barium zinc oxide (Cmcm)
functional: r2SCAN+D3(BJ)-ATM
lowest zone-center optical phonon frequency (negative if imaginary): 84.76 1/cm
average high-frequency dielectric constant: 4.129
direction-averaged n(0): 2.032

LiLuS2 (P-3m1)
functional: GGA-PBEsol
mh* (harmonic average over directions): 0.473 mₑ
VRH shear modulus G: 33.25 GPa
Hill-averaged Young's modulus: 81.99 GPa
c11: 128.1 GPa
c12: 35.32 GPa

bismuth selenide bromide (P21/m)
functional: LDA
volume: 30.5 Å³/atom

CsKH2S2 (Pm), (100) biaxial strain, ε = +2%
functional: r²SCAN
remark: without LO-TO splitting
highest optical phonon frequency at Γ: 2652 1/cm

LuAl2Si2 (P-3m1), (0001) biaxial strain, ε = -1.6%
functional: r²SCAN
εzz (z normal to the (0001) plane): 1.192 %

AgIn2AsS2 (I-4m2), at 1 GPa
functional: LDA
remark: without LO-TO splitting
highest optical phonon frequency at Γ: 305 1/cm

AlB2-type calcium disilicide
functional: MACE-MPA-0 (machine-learned potential)
volume: 20.3 Å³/atom
measured: CaSi2 (P-3m1): volume 22.25 Å³/atom (diffraction)

CdHgZn6S8 (P3m1)
functional: GGA-PBEsol
compression modulus: 72 GPa

BaMgIn3 (I-4m2), (001) biaxial strain, ε = +1%
functional: LDA (VWN)
DOS within ~0.2 eV of EF: 0.362 states/eV per atom

Sc2CSe (P63/mmc)
functional: mBEEF
computed band gap: 0.00 eV

chromous sulfide (P63/mmc)
functional: GGA-PBEsol
remark: not the ground state
crystallographic density Dx: 5.219 g cm⁻³
mean distance to the closest neighbouring atom: 2.374 Å
unit-cell edge length a: 3.352 Å
c-axis lattice parameter: 5.498 Å
⟨d⟩ from the Cr site to its 6 NNs: 2.374 Å
measured: density 4.85 g/cm³ (hexagonal), a = 3.455, c = 5.766 Å (NiAs type)

Pb3Sn2HgTe6 (C2/m)
functional: r²SCAN
volume: 32.9 Å³/atom

Sc2Hf2O7 (C2/m)
functional: SevenNet-l3i5 (machine-learned potential)
lowest zone-center optical phonon frequency (negative if imaginary): 36.46 1/cm

SrMn2Bi2 (P-3m1), on the lattice of CaMn2Bi2
functional: WC
net spin moment: 1.84 μB/atom

Ta2V3Co (R-3m)
functional: HSE06
E_f: -0.09 eV atom⁻¹

Ca2Rh3Zn (R-3m)
functional: GGA-PBEsol
volume: 17.3 Å³/atom

MgIr3 (Imm2), (001) biaxial strain, ε = -2.25%
functional: WC
DOS within ~0.2 eV of EF: 0.459 states/eV per atom
mean Fermi velocity ⟨vF⟩: 5.675 10⁵ m/s

MgTlSb (P4/nmm)
functional: GGA-PBEsol
remark: doubtful
average high-frequency dielectric constant: 27.86
mean κ_lat (T = 300 K): 1.254 W/mK
κL perpendicular to c at room temperature: 1.524 W/mK
lattice thermal conductivity parallel to c (300 K): 0.715 W/mK
average lattice thermal conductivity of the isotopically pure crystal at room temperature: 1.266 W/mK
direction-averaged n(0): 5.278

La2Pd3 (Immm)
functional: PBEsol+SOC
DOS within ~0.2 eV of EF: 0.721 states/eV per atom

RbMgBiBr6 (P312)
functional: GGA-PBEsol
lowest zone-center optical phonon frequency (negative if imaginary): 24.05 1/cm
average high-frequency dielectric constant: 3.454
direction-averaged n(0): 1.859
optical anisotropy Δn (ne − no): -0.204

BeCd2O3 (Imm2), in the unit cell of BeMg2O3
functional: HISS
computed minimum vertical band gap: 3.148 eV

KFeI4 (P-4)
functional: PBEsol+U
net spin moment: 0.00 μB/atom

Ba2SSe (R-3m)
functional: HLE16
computed minimum vertical band gap: 3.584 eV

RbIrS2 (R3m), on the lattice of CsIrS2
functional: GGA-PBEsol
computed minimum vertical band gap: 1.259 eV